Calculated properties

beta-Ge3N4 (0001), film thickness 7.7 Å / PBE0@PBE / computed minimum direct band gap: 2.695 eV
orthorhombic SbSeI (Pnma), Te_I center, dopant: Te, 12.5% / HSE06 / computed largest energy gap near the Fermi level: 0.858 eV / computed HOMO-LUMO gap: 0.549 eV / total spin moment per cell: 1 μB / largest on-site spin moment: 0.426 μB [measured: undoped SbSeI (Pnma): band gap = 1.66 eV]
MgBe2P2 (P-3m1) / PBEsol / cell parameter a: 3.627 angstrom / c lattice constant: 6.178 angstrom / mass density: 2.461 g/cm^3 / average distance from each atom to its closest neighbor: 2.290 angstrom / mean separation ⟨d⟩ between phosphorus and its 4 closest neighbors: 2.203 angstrom [measured: a = 3.65, c = 6.222 Å (Guinier X-ray powder diffraction)]
B31 NiSi / r2SCAN+rVV10 / DOS near E_F (about ±0.2 eV): 0.253 states/eV per atom
NbWS4 (P-6m2), neutral W-on-Nb antisite, 24-atom cell / PBE+D3(BJ) / average outward displacement of the defect's nearest neighbors: -0.036 angstrom / maximum change in position of a host atom: 0.048 angstrom
PtMo, slab model of the (100) surface, film thickness ca. 11 Å, {0001} surface in the underlying hexagonal setting / BLYP / DOS near E_F (about ±0.2 eV): 1.006 states/eV per atom
monoclinic ZrHf3S5Se3 (Pm), V_S^× center (site 4 of 5), 24-atom supercell, elemental reference states / LDA (remark: doubtful: it includes the strain energy of another functional's geometry) / energy of formation: 4.58 eV
orthorhombic GaMg14Ba (Amm2), Sn_Mg center (site 2 of 7), dopant: Sn, 7.14% / r2SCAN / DOS near E_F (about ±0.4 eV): 0.437 states/eV per atom
Mg5Al3 (Amm2), Cd substituting for Al (site 2 of 3), 1 in 24 / MACE-MPA-0 (machine-learned potential) / substitutional energy: -0.15 eV
trigonal AlYN2 (11-20) (P3m1), film thickness 5.2 Å / PBEsol / electron affinity (EA): 2.41 eV
monoclinic GaAl2InO6 (Cm) / PBE+D3(BJ) / hole effective mass m_h* harmonically averaged over directions: 3.663 m_0
trigonal Ti3GaBe2 (P-3m1) / PBE (remark: doubtful: it includes the strain energy of another functional's geometry) / formation energy per atom: -0.19 eV/atom
tetragonal YOCl (P4/nmm), V_Cl^× center, 24-atom host supercell / LDA / computed largest energy gap near the Fermi level: 3.444 eV / computed HOMO-LUMO gap: 0.050 eV
rhombohedral ordered Ge0.75Si0.25 (R3m) / HSE06@PBE / computed minimum direct band gap: 0.982 eV
Sr3As4 (Fdd2), (010) surface, 8.9 Å film / PBE+D3(BJ) (remark: doubtful: it includes the strain energy of another functional's geometry) / E_surf: 0.72 J m⁻²
ε-FeSi (001) (P213), film thickness 8.8 Å / SCAN (remark: doubtful: it includes the strain energy of another functional's geometry) / E_surf: 2.29 J m⁻²
ZnWO4 (P2/c), (001) surface, 4.9 Å film / PBEsol / E_surf: 0.76 J m⁻²
tetragonal ordered Hf0.5Zr0.5O2 (100) (I-4m2), film thickness 8.0 Å / PBEsol / valence band maximum below the vacuum level: 6.77 eV
pyrite-type PdS2 / HSEsol / computed E_g: 0.00 eV [measured: PdS2 (Pbca): band gap = 0.7 eV]
NiWO4 (P2/c), (001) surface, 9.8 Å film / PBEsol+U (remark: not the ground state; doubtful: it includes the strain energy of another functional's geometry) / E_surf: 1.46 J m⁻²
trigonal Ge5Si7 (P3m1), P_Si center (site 4 of 7), 1/21 substitution / PBE / computed HOMO-LUMO gap: 0.000 eV / computed largest energy gap near the Fermi level: 0.241 eV
ilmenite-type MgSnO3 (R-3), (11-20) surface, 10.5 Å film / HSE06@PBE / valence band maximum below the vacuum level: 8.09 eV
trigonal HfSiC2 (P3m1), N_C center (next to 1 Si), 1/16 substitution / PBE / total spin moment per cell: 0.999 μB / largest on-site spin moment: 0.091 μB
tetragonal ZrHfSiGeO8 (I-4) / PBEsol / Voigt–Reuss–Hill shear modulus: 97.32 GPa / Young's modulus E in the Hill approximation: 256.7 GPa / c11: 421.1 GPa / c12: 193.4 GPa / c13: 146.9 GPa / c33: 336.5 GPa